First-principles data

Q: What does DFT (PBE) give for BaSbCl (Cc) (+1.5% uniaxial strain along [010])?
A: The computed smallest direct gap is 0.382 eV.

Task: estimate the PBE+D3(BJ) result for Mg₂CdZn₃Te₆ (P3m1, No. 156).
Answer: computed smallest direct gap 1.134 eV

Task: estimate the DFT (LDA) result for HfSnSe₄ (P3̄m1, No. 164) (remark: doubtful: the gap is so narrow that the bands may be crossed or inverted).
Answer: computed smallest direct gap 0.879 eV

Q: What does AM05 give for GeSiN₂O (Cm, No. 8) (-2.4% equibiaxial strain in (001))?
A: The computed smallest direct gap is 4.364 eV.

Q: What does revTPSS give for HfTiZr₂O₈ (I4̄2m, No. 121) (-0.75% equibiaxial strain in (110))?
A: The computed smallest direct gap is 3.648 eV.

Q: What does HSEsol give for Cs₂SnI₆ double perovskite (-1.5% equibiaxial strain in (001))?
A: The computed smallest direct gap is 0.476 eV.

Task: estimate the HSE06@PBE result for Ga3AlO6 (Cm) (-1% uniaxial strain along [001]).
Answer: computed smallest direct gap 4.528 eV
In the lab, Al0.5Ga1.5O3 (alloy, monoclinic beta, C2/m) shows a band gap of 5.15 eV (film, XPS energy loss onset).

Q: What does HSEsol give for α-GeSe?
A: The computed smallest direct gap is 1.310 eV.
When GeSe (Pnma) is measured, the smallest direct gap is 1.15 eV (single crystal, room-temperature absorption).

Task: estimate the revPBE result for layered LiCoO2 (R-3m) (+3% uniaxial strain along [0001]).
Answer: computed smallest direct gap 1.047 eV

Task: estimate the DFT (r2SCAN) result for Al₄SbAs₃ (P4̄3m, No. 215) (+0.75% equibiaxial strain in (001)).
Answer: computed smallest direct gap 1.060 eV

Task: estimate the DFT (LDA) result for YSc₂InN₄ (I4̄m2, No. 119) (-3% uniaxial strain parallel to [001]).
Answer: computed smallest direct gap 0.454 eV

Q: What does GW (G0W0@PBE) give for HgMgS₂ (P3m1, No. 156) (+2% axial strain along [0001] at fixed cross-section)?
A: The computed smallest direct gap is 1.338 eV.

Q: What does HSE06@PBE give for GaB₂N₂P (Cm, No. 8)?
A: The computed smallest direct gap is 2.226 eV.

Task: estimate the DFT (PBEsol) result for Cd3TeO6 (P21/c) (+3% biaxial strain in the (010) plane).
Answer: computed smallest direct gap 0.456 eV

Task: estimate the DFT (PBE) result for CdInGaO4 (Imma) (-2.25% biaxial strain in the (100) plane).
Answer: computed smallest direct gap 1.100 eV

Q: What does DFT (LDA) give for Al3PAs2 (Imm2) (+2% uniaxial strain along [010])?
A: The computed smallest direct gap is 1.500 eV.

Task: estimate the HSEsol result for GaAl₄PAs₄ (R3m, No. 160) (+1% equibiaxial strain in (0001)).
Answer: computed smallest direct gap 1.902 eV

Q: What does DFT (r2SCAN) give for LiCuIn2S4 (I-4)?
A: The computed smallest direct gap is 1.149 eV.

Q: What does PBE+U give for BaPbTi₂O₆ (Amm2, No. 38)?
A: The computed smallest direct gap is 2.870 eV.

Q: What does hybrid DFT (HSE06) give for Sc₂GaAlO₆ (Cm, No. 8) (-3% uniaxial strain parallel to [010])?
A: The computed smallest direct gap is 4.639 eV.

Task: estimate the HSE06@PBE result for BaSb₂O₆ (P3̄1m, No. 162) (-3.6% biaxial strain in (112̄0), no Poisson relaxation).
Answer: computed smallest direct gap 5.158 eV

Task: estimate the PBE0@PBE result for Ga5AlP3As3 (Pm) (+3.6% biaxial strain in the (010) plane).
Answer: computed smallest direct gap 1.682 eV

Q: What does DFT (LDA) give for SnSi3O8 (C2/m) (-1% uniaxial strain along [010])?
A: The computed smallest direct gap is 3.155 eV.

Task: estimate the DFT (PBEsol) result for PtPdF₈ (C2, No. 5) (-1% uniaxial strain parallel to [100]).
Answer: computed smallest direct gap 0.725 eV